Calculated properties

1. RuO₅S [C2/c, No. 15]: r2SCAN and HSE06 optical permittivity ε_opt 9.14, ε_ion 13.0, optical index n 3.02, n_max − n_min 2.596, normal-incidence reflectance below the band gap 0.253, electronic polarizability volume 14.0 Å³ per formula unit
2. L12 Ni₃Mn [Pm3̄m, No. 221]: r2SCAN volumetric expansion from zero-point vibrations relative to the static lattice 0.57 % of volume, equilibrium volume at room temperature 11.31 Å³/atom, ρ(300 K) 8.48 g/cc, bulk modulus without zero-point or thermal effects 188 GPa, bulk modulus K at T = 0 K 184 GPa, bulk modulus K at room temperature 179 GPa [measured: volume = 11.60 Å³/atom (diffraction)]
3. ZrU₂K₃O₉ [P3m1, No. 156]: r2SCAN+U U–O nearest-neighbor distance 2.07 Å, Zr–O nearest-neighbor distance 2.07 Å, K–O nearest-neighbor distance 2.96 Å
4. Ti2WO6 [C2/m]: r2SCAN+U u_rms(O) along a at 298 K 0.068 Å, √⟨u_b²⟩ of O at 298 K 0.068 Å, 298 K rms displacement ⟨u_c²⟩^(1/2) of oxygen atoms 0.069 Å
5. AlSeO₄F [C2/c, No. 15]: r2SCAN optical permittivity ε_opt 2.64, ε_ion 3.51, optical index n 1.62, n_max − n_min 0.056, normal-incidence reflectance below the band gap 0.057, electronic polarizability volume 7.08 Å³ per formula unit
6. copper(III) oxide [Fdd2, No. 43], temp. 600 K: r2SCAN 50% quantile of the κ_L-weighted phonon frequency distribution 86 1/cm, 90% quantile of the κ_L-weighted phonon frequency distribution 177 1/cm
7. Dy2O2Te [I4/mmm], holes: r2SCAN + SOC thermopower at room temperature for a doping level of 1e+18 cm⁻³ 622 uV/K, thermopower at room temperature for a doping level of 1e+19 cm⁻³ 424 uV/K, thermopower at room temperature for a doping level of 1e+20 cm⁻³ 230 uV/K, thermopower at room temperature for a doping level of 1e+21 cm⁻³ 65 uV/K
8. Al₂MgSe₄ [I4̄, No. 82]: r2SCAN (remark: signs depend on the cell's orientation) SHG tensor component d14 9.28 pm/V, SHG tensor component d31 -2.10 pm/V
9. Hf₃Gd₄O₁₂ [P1̄, No. 2], temp. 300 K: r2SCAN ω at 50% κ_ph accumulation (100 nm grains) 69 1/cm, ω at 90% κ_ph accumulation (100 nm grains) 173 1/cm
10. AgBa₄Sb₃O₁₂ [Im3̄m, No. 229], temp. 300 K: r2SCAN heat-carrier mean free path (median) 2.1 nm, median group speed of heat-conducting phonon modes 2.2 km s⁻¹, τ_median of heat-conducting phonons 1.2 ps
11. HgAg₂SiSe₄ [I4̄2m, No. 121], conduction-band electrons: r2SCAN + SOC (remark: The undoped crystal's own electrons and holes change the coefficient by 10 μV/K or more up to 10¹⁸ per cm³ at 600 K and up to 10¹⁹ at 900 K, and the second set's often at heavier doping and lower temperature too. Those values hang on the gap, and on giving electrons and holes the same relaxation time. r2SCAN usually makes a gap too narrow. HSE06 gives these bands a gap of 0.94 eV) thermopower at room temperature for a doping level of 1e+18 cm⁻³ -190 uV/K, thermopower at room temperature for a doping level of 1e+19 cm⁻³ -66 uV/K, thermopower at room temperature for a doping level of 1e+20 cm⁻³ -27 uV/K
12. VTiO₃ [R3̄, No. 148], temp. 300 K: r2SCAN+U heat-carrier mean free path (median) 60 nm, median group speed of heat-conducting phonon modes 4.1 km s⁻¹, τ_median of heat-conducting phonons 12 ps